At the r2SCAN+rVV10 level, Hf3Ir5 (Pbam) shows a calculated VBM–CBM gap of 0.00 eV. At the DFT-PBEsol level, Sr4Ir4Ga2SiGe (I4mm) shows a near-Fermi-level density of states (DOS, window half-width ≈ 0.4 eV) of 0.478 states/eV per atom. According to evGW0@r2SCAN, C10H6O6 (C2/c) (at 1.5 GPa) has a calculated VBM–CBM gap of 4.80 eV. At the optPBE-vdW level, C14H12Ag2F6N4S4 (P-1) shows an electron effective mass m* of 2.35 m₀. At the PBEsol+D3 level, C3H9IGe (P21/m) shows a calculated smallest direct gap of 3.992 eV. In experiments on unstrained Bi2O3 (β, P-421c), the band gap is 2.58 eV (indirect). According to DFT-r2SCAN, bismuth trioxide (P-421c) (+1% biaxial strain in the (001) plane) has a calculated VBM–CBM gap of 2.04 eV. At the DFT-r2SCAN level, SrCuO2 (P4/mmm) (on the lattice of SrAgO2) shows a bulk modulus B_0 of 63 GPa. At the AM05 level, Sr2ZrPd3Sb4 (P-4m2) shows a near-Fermi-level density of states (DOS, window half-width ≈ 0.2 eV) of 0.407 states/eV per atom. According to DFT-PBEsol, MnCoPd2Ni8 (P-1) (+1.6% biaxial strain in the (001) plane) has a spin polarization near the Fermi level of -51.00 %, a maximum site-projected spin moment of 3.342 μB, a strain energy of 6.928 meV/atom and a mean biaxial stress (tension positive) of 5.902 GPa. At the DFT (LDA) level, CaFeIrGe2 (I-4m2) shows a near-Fermi-level density of states (DOS, window half-width ≈ 0.2 eV) of 0.703 states/eV per atom, a spin polarization near the Fermi level of -29.18 %, a Voigt–Reuss–Hill shear modulus of 59.66 GPa, an E_VRH of 154.9 GPa, an elastic constant C11 of 204.7 GPa and an elastic constant C12 of 80.64 GPa. At the DFT-HSE06 level, Sr3Mg2Ag2P4 (P-3m1) shows a calculated smallest direct gap of 1.336 eV. According to DFT (LDA), NpRu2Ge2 (I4/mmm) has a magnetization M of 0.71 μ_B/atom. At the rVV10 level, FePt2Mn (Pmmm) (remark: not the ground state) shows a bulk modulus B_0 of 167 GPa. According to rSCAN, InGa2Al3P6 (P3m1) has a ΔH_f of -0.60 eV atom⁻¹. Measurements on MgGeO3 (C2/c) at ambient pressure find a volume of 10.88 Å³/atom (293 K, diffraction). According to DFT-HSE06, post-perovskite magnesium metagermanate (Cmcm) (at 2 GPa) has a cell volume per atom of 9.0 Å³/atom. At the DFT-PBEsol level, MgCd3Zn2Se6 (P3m1) shows a cell volume per atom of 25.9 Å³/atom. At the DFT-r2SCAN level, PbSc2ZrO6 (R32) shows a ΔH_f of -3.07 eV atom⁻¹. At the DFT-HSE06 level, BaMgSbH (P4/nmm) shows a calculated smallest direct gap of 1.708 eV, a Voigt–Reuss–Hill shear modulus of 22.38 GPa, an E_VRH of 54.44 GPa, an elastic constant C11 of 83.18 GPa, an elastic constant C12 of 13.61 GPa and an elastic constant C13 of 23.37 GPa. According to DD-RSH-CAM, SnZnSSe (P3m1) (+3% biaxial strain in the (0001) plane, other dimensions held) has a calculated VBM–CBM gap of 1.47 eV. According to DFT (LDA), In2GaPBi2 (I-4m2) (+3.6% shear strain between [001] and [110]) has a near-Fermi-level density of states (DOS, window half-width ≈ 0.2 eV) of 0.108 states/eV per atom, a strain energy of 3.456 meV/atom and a shearing stress of 1.029 GPa. At the DFT-HSE06 level, GdScCu4 (P21/m) (remark: doubtful: it includes the strain energy of another functional's geometry) shows a ΔH_f of -0.16 eV atom⁻¹. As measured, Tl2MnSnTe4 (I-42m) has a volume of 31.72 Å³/atom (175 K, diffraction). According to DFT-r2SCAN, Tl2MnSnTe4 (I-42m) has a cell volume per atom of 33.3 Å³/atom. At the DFT-r2SCAN level, Ru2PtNiAl4 (P4mm) shows a mass density of 8.887 g/cc, a mean nearest-neighbour distance of 2.533 angstrom, an a of 3.017 angstrom, a c-axis length of 11.57 angstrom and a ⟨d_NN⟩ (Pt site, 14-fold coordination) of 2.787 angstrom. According to DFT-HSE06, MnRh5Au2 (I4/mmm) (remark: not the ground state) has a near-Fermi-level density of states (DOS, window half-width ≈ 0.2 eV) of 0.646 states/eV per atom, a spin polarization near the Fermi level of 17.32 % and a maximum site-projected spin moment of 4.101 μB. At the r2SCAN+D3(BJ) level, C8H6BrN3O2 (P-1) (at 2 GPa) shows a softest optical mode frequency at q = 0 (negative if unstable) of 53.47 cm-1. At the DFT-r2SCAN level, SiSn (P63mc) (+1% biaxial strain in the (0001) plane) (remark: without LO-TO splitting) shows a maximum zone-center phonon frequency (no LO-TO splitting) of 345 cm-1. According to optPBE-vdW, MnFe3Co2Ni2 (Amm2) (at 20 GPa) has a near-Fermi-level density of states (DOS, window half-width ≈ 0.2 eV) of 1.170 states/eV per atom, a spin polarization near the Fermi level of 25.19 % and a maximum site-projected spin moment of 2.031 μB. At the DFT-HSE06 level, Li2CdGeSe2Te2 (Aem2) (remark: doubtful: it includes the strain energy of another functional's geometry) shows an E − E(Fmm2 ordering) of 107.6 meV/atom. According to BEEF-vdW, In3TiSn2O6 (C2/c) (remark: doubtful) has a spin polarization near the Fermi level of 3.13 % and a maximum site-projected spin moment of 0.463 μB. At the optB86b-vdW level, Ta3PdAu2Zn6 (Cmmm) shows a near-Fermi-level density of states (DOS, window half-width ≈ 0.4 eV) of 0.399 states/eV per atom. At the DFT-PBEsol level, In2B2PAs3 (Cm) (-1.5% biaxial strain in the (010) plane) shows a cell volume per atom of 19.0 Å³/atom. At the r2SCAN+D3(BJ) level, niobium(IV) sulfide (P-6m2) (+1.5% shear strain between [11-20] and [1-100]) shows a mean nearest-neighbour distance of 2.465 angstrom, a minimum first-shell coordination distance d_min of S of 2.462 angstrom and a longest S bond length in the first coordination shell of 2.478 angstrom.